Crystal; Space group; Case; Functional; Remark; Result; observed
Sc3TiN4; Pm-3m, no. 221; Pb incorporated on the Ti sublattice, 1 of 4 replaced; DFT (PBE); -; ΔE_sub 6.3 eV; -
Ag2PdO2; Immm; (100) surface, 9.2 Å film; r2SCAN meta-GGA; -; work function Φ 4.9 eV; -
Fe2CoNi; P4/mmm, no. 123; -; EAM (force field); -; lowest optical-branch frequency at the BZ center (negative for an imaginary mode) 139.5 cm-1; -
Zr3Ti2Si3; P63/mcm; neutral Si interstitial, 32-atom cell, from the pure elements; DFT (PBE); -; defect formation enthalpy ΔHf 0.4 eV; -
Zn4Sn3GeO12; Cm, no. 8; -; DFT (PBE); -; E_form -1.4 eV per atom; -
WZr3Se8; Pmm2, no. 25; -; r2SCAN meta-GGA; -; density of electronic states g(E) within roughly 0.4 eV on either side of the Fermi level 0.380 states/eV per atom; -
PbSiC2 (11-20) surface; P3m1, no. 156; 3.4 Å slab; HSE06 hybrid DFT; -; calculated VBM–CBM gap 1.2 eV; -
ilmenite-type manganese metagermanate; R-3, no. 148; -; DFT-LDA; -; largest atomic spin magnetic moment 4.692 Bohr magnetons; ordered moment = 4.6 μB (for Mn, at 4.2 K, by neutron diffraction, on a powder)
GeSb2SeTe3; R3m, no. 160; 2D form, layer number N = 1; LDA (VWN); -; calculated VBM–CBM gap 0.2 eV; -
Pt3Ni5Si4; P3m1, no. 156; -; SevenNet-0 (machine-learned potential); -; bulk modulus B 131 GPa; -
In3PAsSb; Imm2; (010) surface, 8.7 Å film; PBEsol+D3(BJ); doubtful: it includes the strain energy of another functional's geometry; surface formation energy 0.8 J m-2; -
Si3C2Ge; Pm, no. 6; Sn incorporated on the Ge sublattice (site 1 of 2), 1 of 4 replaced; PET-OMat-S (machine-learned potential); -; ΔE_sub 1.7 eV; -
Cu2GaAlO4; P-3m1; -; DFT (PBE); -; "calculated widest band gap in the vicinity of the Fermi level 1.385 eV; calculated E_LUMO − E_HOMO 1.385 eV"; CuAl0.5Ga0.5O2 (alloy, R-3m): band gap = 2.84 eV (optical absorption)
Li2AgCd (1 0 0) surface; F-43m, no. 216; 9.2 Å slab; PBE+D3; doubtful; density of electronic states g(E) within roughly 0.2 eV on either side of the Fermi level 0.535 states/eV per atom; -
VSSe; P3m1, no. 156; 2D form, 3-layer-thick film; PBE+D3(BJ); -; "mean nearest-neighbor separation 2.381 Å; thickness between the outermost atoms 14.57 Å; average interlayer distance d 5.712 Å"; -
4H-SiC; P63mc; neutral C-on-Si antisite (site 1 of 2), 32-atom cell, C-rich; PBE+D3(BJ); -; defect formation enthalpy ΔHf 3.3 eV; -
Mg2PdAg; P4/mmm, no. 123; Pb incorporated on the Ag sublattice, 1 of 8 replaced; DFT (PBE); -; density of electronic states g(E) within roughly 0.4 eV on either side of the Fermi level 0.329 states/eV per atom; -
PtPdSi2 (0 1 0) surface; P21/m, no. 11; 3.6 Å slab; DFT (PBE); -; work function Φ 4.9 eV; -
FeCoSi2; P21, no. 4; -; r2SCAN meta-GGA; doubtful: it includes the strain energy of another functional's geometry; E_form -0.4 eV per atom; -
BaPtSi3; I4mm, no. 107; -; DFT (PBEsol); -; mean atomic volume 19 A^3/atom; -
LiAu2; P-3m1, no. 164; neutral Au vacancy, +1.2% biaxial strain in the (0001) plane (cubic {111}), 27-atom supercell; DFT (PBEsol); doubtful; density of electronic states g(E) within roughly 0.4 eV on either side of the Fermi level 0.234 states/eV per atom; -
HfZrSn2O8; P222, no. 16; -; vdW-DF; -; average electron effective mass 0.47 m₀; -
wurtzite ZnS; P63mc; (10-10) surface, 16.2 Å film; DFT-LDA; -; ionization potential 6.1 eV; ZnS (phase not stated): ionisation energy = 7.6 eV
eta2-AlCu (1 0 0) surface; C2/m, no. 12; 11.0 Å slab; DFT (PBE); -; calculated VBM–CBM gap 0.0 eV; bulk AlCu (C2/m): band gap = 0 eV (metallic, no gap)
NbSSe; P-3m1, no. 164; 2D form, layer number N = 1; DFT-LDA; doubtful: it includes the strain energy of another functional's geometry; E_form -1.0 eV per atom; -
VWN2 (1 0 0) surface; Imm2, no. 44; 5.7 Å slab; DFT (PBE); -; density of electronic states g(E) within roughly 0.2 eV on either side of the Fermi level 0.705 states/eV per atom; -
WMoS4; -; In incorporated on the W sublattice in a sheet, 1 of 6 replaced; DFT (PBE); -; "a-axis lattice constant 3.233 Å; lattice parameter b 5.608 Å; thickness between the outermost atoms 3.180 Å; average distance from the dopant site to its 6 nearest neighbors 2.612 Å; relative change in area per atom 3.141 %"; -
zirconium titanate; Pmc21, no. 26; -; DFT (PBEsol); -; highest Γ-point phonon frequency of the simulation cell 967.9 cm-1; -
Fe3Ni; Fm-3m, no. 225; Mn incorporated on the Ni sublattice, 1 of 8 replaced; DFT (PBEsol); -; "a-axis lattice constant 5.621 Å; average distance from the dopant site to its 8 nearest neighbors 2.417 Å; relative change in volume per atom -0.332 %"; -
Ta2TiGe2Si4; C222, no. 21; -; DFT (PBE); -; "density ρ 8.168 g/cm^3; mean nearest-neighbor separation 2.599 Å; a-axis lattice constant 4.826 Å; lattice parameter b 8.412 Å; unit-cell edge length c 6.685 Å; average distance between Ta and its 10 nearest neighbours 2.737 Å"; -
NbSiC2; P3m1, no. 156; -; DFT (PBEsol); -; "a-axis lattice constant 3.205 Å; unit-cell edge length c 21.74 Å"; -
magnesium metasilicate; C2/m, no. 12; -; DFT (PBE); -; calculated VBM–CBM gap 4.3 eV; MgSiO3 (enstatite, Pbca): band gap = 8.8 eV (300 K, normal-incidence specular reflectance)